We ran r2SCAN meta-GGA on triclinic Ca2O10Si2TiZr (space group P-1) and found that its quadrupole coupling size (Zr) is 40.8 MHz, its highest NQR line (Zr) is 12.0 MHz, its field gradient Vzz (Ti) is -11.7 ×10²¹ V/m², its field gradient's asymmetry (Ti) is 0.13, its quadrupole coupling size (Ti) is 70.1 MHz and its highest NQR line (Ti) is 15.0 MHz.

We ran r²SCAN+rVV10 on tetragonal AgAlSe2 (space group P42/m) and found that its gap slope with pressure is -96.7 meV/GPa, its calculated gap slope with log volume is 1.41 eV, its calculated least direct gap slope with log volume is -1.44 eV and its hydrostatic bulk modulus is 14.6 GPa.

We ran r2SCAN meta-GGA on tetragonal AuNiPt2 (space group P4/mmm) and found that its permittivity at 633 nm (ε1) is -14 and its permittivity at 633 nm (ε2) is 22.

When tetragonal Ga2NbPd9 (space group P4/mmm) is calculated with r2SCAN meta-GGA, the field gradient Vzz (Nb) is 0.90 ×10²¹ V/m², the field gradient's asymmetry (Nb) is 0.00, the quadrupole coupling size (Nb) is 6.95 MHz, the highest NQR line (Nb) is 1.16 MHz, the field gradient Vzz (Ga) is 0.37 ×10²¹ V/m² and the field gradient's asymmetry (Ga) is 0.00.

We ran r2SCAN meta-GGA on monoclinic SiSrZn (space group C2/m) and found that its field gradient Vzz (Sr) is 3.95 ×10²¹ V/m², its field gradient's asymmetry (Sr) is 0.10, its quadrupole coupling size (Sr) is 29.1 MHz, its highest NQR line (Sr) is 4.85 MHz, its field gradient Vzz (Zn) is -2.17 ×10²¹ V/m² and its field gradient's asymmetry (Zn) is 0.66.

We ran r2SCAN meta-GGA on trigonal CaP2Pt2Y (space group P-3m1) and found that its reflectance (450 nm) is 30 %, its reflectance (550 nm) is 43 %, its reflectance (633 nm) is 51 % and its reflectance (650 nm) is 52 %.

When C34H26O4 (space group P-1) is calculated with r²SCAN+rVV10 shifted to the HSE06 gap, the onset of direct absorption at 10 per μm is 1.96 eV and the efficiency of an ideal solar cell 0.5 μm thick by direct absorption is 19.6 %.

We ran r2SCAN meta-GGA on orthorhombic Ag6LaZn6 (space group Immm) and found that its plasma frequency is 4.85 eV, its rms Fermi velocity is 6.20 ×10⁵ m/s, its resistivity times mean free path is 14.2 ×10⁻¹⁶ Ω m², its lowest plasma frequency is 4.76 eV, its highest plasma frequency is 4.94 eV and its resistivity times mean free path along best axis is 13.8 ×10⁻¹⁶ Ω m².

We ran r²SCAN+U on orthorhombic CaCr2O4 (space group Pnma) and found that its largest spin moment within a sphere is 2.42 μB and its best other order less best altermagnet is -4.3 meV per magnetic atom. Experiment gives it an ordered moment of 2.88 μB (for Cr, 1.5 K, neutron powder diffraction).

When W2MoSe6 (space group P3m1) is calculated with r²SCAN+rVV10, the calculated least direct gap slope with log volume is -0.98 eV and the hydrostatic bulk modulus is 34.8 GPa.

We ran r²SCAN+rVV10 on monoclinic Cl6InK2Rb3 (space group C2/m) and found that its nearest neighbours (K–Cl) is 3.13 Å, its nearest neighbours (In–Cl) is 3.18 Å and its nearest neighbours (Rb–Cl) is 3.23 Å.

We ran r²SCAN+rVV10 shifted to the HSE06 gap on trigonal Br3I4SSc3 (space group P3m1) and found that its refractive index at long wavelengths is 2.19, its electronic permittivity is 4.80, its refractive index at 589 nm is 2.32, its birefringence at long wavelengths is 0.107, its birefringence at 589 nm is 0.145 and its onset of direct absorption at 1 per μm is 2.99 eV.